crystal	space group	system	functional	remark	result	experimental value
BaAu₂SiTe₃Se	P1, triclinic	-	r2SCAN meta-GGA	-	mass per unit volume 6.557 g/cm³; average nearest-neighbor distance 2.599 Å; lattice constant a 6.989 Å; length of lattice vector b 6.994 Å; cell parameter along the c axis 6.997 Å; average Te-site bond length (2 nearest neighbors) 2.574 Å	-
V₉Ti₂Re	Cmmm, orthorhombic	-	HSE06 hybrid DFT	-	computed electronic band gap 0.00 eV	-
Ge₂N₂O	Imm2, orthorhombic	+1.6% biaxial strain in the (001) plane	DFT (PBEsol)	-	E_strained − E_unstrained 4.522 meV/atom; mean in-plane stress σ∥ (positive = tensile) 3.279 GPa	-
Mg₃ZnSi₂O₈	R-3m, rhombohedral	-	PET-OMAD-S (machine-learned potential)	-	bulk modulus 183 GPa	-
Ti₂B	R-3m, rhombohedral	-	r2SCAN meta-GGA	-	lowest ω_opt(Γ) (< 0 if imaginary) 257.1 cm⁻¹	-
CNb2	P-3m1	-	HSE06 hybrid DFT	-	average volume per atom 13.9 A^3/atom	-
YPdMgGe₂	I-4m2, tetragonal	-	DFT (PBEsol)	-	bulk modulus 98 GPa	-
BaSnS3	R-3c	-	revTPSS	-	formation energy -1.14 eV atom⁻¹	-
YRu	P6₃/mmc, hexagonal	-	HSE06 hybrid DFT	-	average volume per atom 22.8 A^3/atom	-
In2SiO	I-42d	-	HSE06 hybrid DFT	without LO-TO splitting	maximum zone-center phonon frequency (no LO-TO splitting) 366 cm⁻¹	-
VPd₃Au₂	Cmmm, orthorhombic	-	PBEsol+SOC	not the ground state	computed electronic band gap 0.00 eV	-
AlN	Fm-3m	-1.2% biaxial strain in the (001) plane	r2SCAN meta-GGA	-	average volume per atom 8.1 A^3/atom	unstrained AlN (P63mc): volume = 10.43 Å³/atom (diffraction)
Sc2Ti2O7	C2/m	-	SevenNet-0+D3(BJ) (machine-learned potential)	-	average volume per atom 13.2 A^3/atom	-
NaRbAu2	P4/mmm	-	PET-OMAD-S (machine-learned potential)	-	modulus of rigidity (Hill average) 9.45 GPa; isotropic Young's modulus in the Voigt–Reuss–Hill (VRH) scheme 24.77 GPa; c11 25.01 GPa; c12 21.19 GPa; c13 13.60 GPa; c33 53.60 GPa	-
CsPbBr₃	R-3c, rhombohedral	-3% biaxial strain in the (0001) plane	DFT (PBEsol)	-	lowest ω_opt(Γ) (< 0 if imaginary) -25.39 cm⁻¹	-
Ca₆SnO₈	Fm-3m, cubic	-	DFT-LDA	-	formation energy -3.09 eV atom⁻¹	-
half-Heusler LiCaP	F-43m	-	DFT (PBEsol)	-	Poisson's ratio (Voigt–Reuss–Hill average) 0.301; aggregate compressional wave velocity VP 6.030 km s⁻¹; transverse acoustic velocity vT in polycrystalline form 3.215 km s⁻¹; Debye temperature from elastic wave velocities 381.0 K	-
Cu3Au-type Pt₃Sn	-	-	RPA@r2SCAN	-	formation energy -0.45 eV atom⁻¹	formation enthalpy = -200.8 kJ/mol (298 K, direct calorimetry)
AuSn	Fm-3m, cubic	-	SCAN	doubtful	electronic DOS in a window of about ±0.4 eV centered on the Fermi energy 0.488 states/eV per atom	-
Al₈In	I4/mmm, tetragonal	-	DFT (PBEsol)	doubtful	electronic DOS in a window of about ±0.2 eV centered on the Fermi energy 0.390 states/eV per atom	-
LuHfTaO₆	P4₂nm, tetragonal	-	r2SCAN+D3(BJ)-ATM	-	computed smallest valence-to-conduction band gap at the same k-point 4.157 eV	-
SrCdSbH	P3m1, trigonal	-	DFT (PBEsol)	-	bulk modulus 42 GPa	-
A15 V₃Sb	Pm-3n, cubic	-	GAM	without LO-TO splitting	maximum zone-center phonon frequency (no LO-TO splitting) 315 cm⁻¹	-
Na2KPS4	I-42m	-	SG4	-	lowest ω_opt(Γ) (< 0 if imaginary) 63.24 cm⁻¹; mean high-frequency relative permittivity 3.652; mean long-wavelength refractive index 1.911; double refraction (ne − no) 0.001	-